{"compound": "CuIn2GeO6", "space_group": "P-6m2", "method": "DFT-LDA", "atomic volume [Å3/atom]": 11.4}
{"compound": "K3Sr", "space_group": "Pm-3m, no. 221", "method": "optB88-vdW", "atomic volume [Å3/atom]": 66.3}
{"compound": "Ag5Cu2In5", "space_group": "P3m1", "method": "rev-vdW-DF2", "atomic volume [Å3/atom]": 19.5}
{"compound": "HfSi2O6", "space_group": "C222", "method": "vdW-DF-cx", "atomic volume [Å3/atom]": 17.0}
{"compound": "tetragonal BaTiO3", "system": "at 7.5 GPa", "method": "DFT (PBE)", "atomic volume [Å3/atom]": 12.7, "lab value": "BaTiO3 (P4mm) at ambient pressure: volume = 12.86 Å³/atom (diffraction)"}
{"compound": "ordered Ta0.5Nb0.5Al3", "space_group": "P4/mmm, no. 123", "method": "DFT (PBEsol)", "atomic volume [Å3/atom]": 15.6}
{"compound": "tetragonal WO3", "space_group": "P4/nmm, no. 129", "method": "DFT (PBE)", "atomic volume [Å3/atom]": 14.3, "lab value": "volume = 13.83 Å³/atom (diffraction)"}
{"compound": "fcc Ni", "method": "SCAN", "atomic volume [Å3/atom]": 10.3, "lab value": "volume = 10.94 Å³/atom (293 K, diffraction)"}
{"compound": "YPdGaO4", "space_group": "I4mm, no. 107", "method": "DFT (PBE)", "atomic volume [Å3/atom]": 13.6}
{"compound": "Y3TaO7", "space_group": "C2221", "system": "+2% uniaxial strain along [010]", "method": "DFT (PBEsol)", "atomic volume [Å3/atom]": 13.2, "lab value": "unstrained Y3TaO7 (C2221): volume = 13.17 Å³/atom (diffraction)"}
{"compound": "chalcopyrite BeSiN2", "space_group": "I-42d, no. 122", "system": "-1.2% uniaxial strain along [001]", "method": "r2SCAN meta-GGA", "atomic volume [Å3/atom]": 8.3, "lab value": "unstrained BeSiN2 (Pna21): volume = 8.36 Å³/atom (diffraction)"}
{"compound": "Co5Pd3Si2Ge2", "space_group": "Pmm2, no. 25", "system": "at 3 GPa", "method": "CHGNet 0.3.0 (machine-learned potential)", "remark": "doubtful: it relaxed to a cell whose proportions differ from the given one's by over 8%", "atomic volume [Å3/atom]": 12.6}
{"compound": "InGaPSb", "space_group": "R3m, no. 160", "method": "PET-OMat-S (machine-learned potential)", "atomic volume [Å3/atom]": 28.4}
{"compound": "ScCu2GaO4", "space_group": "P312, no. 149", "system": "+3% biaxial strain in the (0001) plane", "method": "DFT (PBEsol)", "atomic volume [Å3/atom]": 12.3}
{"compound": "HfZrTi2Ge4Si4", "space_group": "C222", "system": "+1.5% uniaxial strain along [010]", "method": "DFT (PBEsol)", "atomic volume [Å3/atom]": 15.9}
{"compound": "LaBiAl2O6", "space_group": "R32, no. 155", "system": "+3% biaxial strain in the (0001) plane", "method": "MACE-MPA-0 (machine-learned potential)", "atomic volume [Å3/atom]": 11.7}